[G0W0@r²SCAN] RbK2NaMg6Sn2O12 (Cmcm): bandgap calculated with G0W0 = 6.23 eV
[r2SCAN] β-PtO2 (Pnnm, orthorhombic): bulk elastic modulus = 237 GPa [experiment: PtO2 (Pa-3): bulk modulus = 314 GPa]
[r2SCAN] Al3Be2Zn2Li3S10 (P21, monoclinic): volume per atom = 18.5 Å^3/atom
[r²SCAN, against HSE06's band edges] BeCu2SiTe4 (I-42m, tetragonal), hydrogen interstitial: defect donor level below the conduction band edge = 0.63 eV, deepest defect level measured from the nearest band edge = 0.18 eV, acceptor transition level relative to the valence band maximum = 0.18 eV, E_f(H_i⁺, E_F = E_VBM) = 1.63 eV
[r2SCAN] Tl3Au5CuAs4P2 (P21/m, monoclinic): formation energy per atom = -0.07 eV atom⁻¹
[r²SCAN+rVV10] Ga4La3Ba (Pmmn, orthorhombic): bulk elastic modulus = 33 GPa
[vdW-DF3-opt2] BaPbI (R-3m): vacuum-level shift from one side of a freestanding layer to the other = 0.00 eV
[r2SCAN] (01-15)-oriented GaRuLa4Te2 surface (R-3m, rhombohedral): work function Φ = 2.76 eV